DFT results

| Compound | Symmetry | Case | Theory | Remark | Theoretical smallest direct gap [eV] | experiment |
|---|---|---|---|---|---|---|
| lanthanum gallium oxide | I4/mcm | - | PBE | - | 3.745 | LaGaO3 (Pnma): band gap = 4.4 eV |
| In2SeS | - | 2D form | r2SCAN | - | 2.140 | - |
| rhombohedral molybdenum(IV) sulfide | - | under biaxial strain of +1.5% in the (0001) plane | HSE06@PBE | - | 2.077 | - |
| MoWO6 | P4mm | uniaxially strained by -1.5% along [100] | PBEsol | doubtful: the gap is so narrow that the bands may be crossed or inverted | 0.105 | - |
| Sn3SiO8 | R-3 | - | GW (G0W0@PBE) | - | 2.514 | - |
| ZrTiO4 | I-4m2 | +1.5% biaxial strain in the (001) plane | HSE06 | - | 3.814 | unstrained ZrTiO4 (alloy, Pbcn): band gap = 3.65 eV (diffuse reflectance at room temperature) |
| NaOH | P4/nmm | - | HSE06@PBE | - | 5.253 | - |
| SnSi7C8 | P3m1 | - | PBE | - | 2.251 | - |
| Li8GeO6 | P6_3cm | - | HSE06@PBE | - | 5.415 | - |
| PbSe2O5 | P21/c | -0.5% uniaxial strain along [010] | PBEsol | - | 3.005 | - |
| hafnium germanate | I4_1/a | - | HSE06@PBE | - | 6.321 | - |
| ScGaAl2N4 | Pm | uniaxially strained by +1.5% along [010] | HSE06 | - | 4.423 | - |